Computed values

When AlNbO6Sn2 in Pmm2, orthorhombic is calculated with PBEsol (remark: doubtful: it relaxed to a cell whose proportions differ from the given one's by over 8%; without LO-TO splitting), the highest phonon wavenumber at q = 0 (without LO–TO splitting) is 718 cm-1.
We ran r²SCAN on ScInGa2N4 in P3m1 (remark: without LO-TO splitting) and found that its highest phonon wavenumber at q = 0 (without LO–TO splitting) is 696 cm-1.
When BiNO2F6 in Cmmm (at 3 GPa) is calculated with PBEsol+D3(BJ) (remark: without LO-TO splitting), the highest phonon wavenumber at q = 0 (without LO–TO splitting) is 2355 cm-1.
We ran rev-vdW-DF2 on PbSeSnTe in R-3m, rhombohedral (remark: without LO-TO splitting) and found that its highest phonon wavenumber at q = 0 (without LO–TO splitting) is 140 cm-1.
We ran SevenNet-l3i5 (machine-learned potential) on Mn2Ni3RhSc2 in Fmmm, orthorhombic (remark: without LO-TO splitting) and found that its highest phonon wavenumber at q = 0 (without LO–TO splitting) is 294 cm-1.
We ran SevenNet-0 (machine-learned potential) on Ni2W in Immm, orthorhombic (on the lattice of WPt2) (remark: without LO-TO splitting) and found that its highest phonon wavenumber at q = 0 (without LO–TO splitting) is 132 cm-1.
When CaSeTe3Zn3 in R3m, rhombohedral is calculated with r²SCAN (remark: without LO-TO splitting), the highest phonon wavenumber at q = 0 (without LO–TO splitting) is 233 cm-1.
We ran PET-OMAD-S (machine-learned potential) on In2N in P63mc, hexagonal (remark: without LO-TO splitting) and found that its highest phonon wavenumber at q = 0 (without LO–TO splitting) is 256 cm-1.
Experimentally, MgS (Fm-3m) has a highest zone-centre phonon of 240 cm⁻¹ (infrared spectroscopy). We ran r²SCAN on MgS in Pmmn, orthorhombic (remark: without LO-TO splitting) and found that its highest phonon wavenumber at q = 0 (without LO–TO splitting) is 428 cm-1.
When SrMgNI in P-6m2 is calculated with PBEsol (remark: without LO-TO splitting), the highest phonon wavenumber at q = 0 (without LO–TO splitting) is 466 cm-1.
We ran LDA+SOC on Na2P2Th in P-3m1, trigonal (remark: without LO-TO splitting) and found that its highest phonon wavenumber at q = 0 (without LO–TO splitting) is 263 cm-1.
We ran r²SCAN on ordered CaS0.75Se0.25 in P4/mmm, tetragonal (at 1.5 GPa) (remark: without LO-TO splitting) and found that its highest phonon wavenumber at q = 0 (without LO–TO splitting) is 291 cm-1.